formula, space group, case, measured, theory, remark, result
Ba2Sr2Ti2Te3Se5, P1, -, -, PBEsol, -, volume 32 Å^3/atom
GaAl3As4, Cm, -, -, r2SCAN, -, volume 23 Å^3/atom
Ba2CuZnSn2, P-6m2, -, -, PET-OMAD-S (machine-learned potential), without LO-TO splitting, top zone-centre optical mode 189 cm⁻¹
Sr2CaMg6Sb6 (strontium calcium magnesium antimonide), P-31m, -, -, PBEsol, -, me* 0.29 m0
HfGeSe4, I41/a, +2.4% axial strain in the [100] direction, -, r2SCAN, -, unit-cell parameter c 13.87 Å; density 6.808 g/cm3; average distance from each atom to its closest neighbor 2.491 Å; minimum first-shell coordination distance d_min of Hf 2.716 Å; distance from hafnium to the furthest atom in its first coordination sphere 2.905 Å; average transverse strain -0.703 %
Ca-Fe-Al compound CaFe2Al3, P4/mmm, +2.25% shear deformation between [110] and [001], -, MACE-MPA-0 (machine-learned potential), -, strain energy 1.803 meV atom⁻¹; shear stress 1.636 GPa
Zr-Sc-Fe-Pd compound ZrScFePd, I4/mmm, -, -, HSE06, -, mean density of states in a window of roughly ±0.4 eV centred on EF 0.551 states/eV per atom; spin polarisation of the electronic states near the Fermi level -1.52 %; max. atomic spin moment ms 2.818 μ_B
Ta2ZrCN2, Pm, -, -, HSE06, -, theoretical band gap 0.0 eV
PbMgZn2Se2Te2, Cm, -, -, PBEsol, -, static εr 24
Hf4ON, Cmmm, -, -, PBEsol, -, volume 15 Å^3/atom
Y2Pd2Ge (yttrium palladium germanide), Immm, -, -, r2SCAN, -, density 7.517 g/cm3; average distance from each atom to its closest neighbor 2.741 Å; cell parameter a 4.396 Å; unit-cell parameter b 5.609 Å; unit-cell parameter c 8.300 Å; average of the 15 shortest interatomic distances from the Y site 3.276 Å
silver gallium ditelluride, I-42d, -, volume 29.51 Å³/atom (diffraction), PBEsol, -, volume 30 Å^3/atom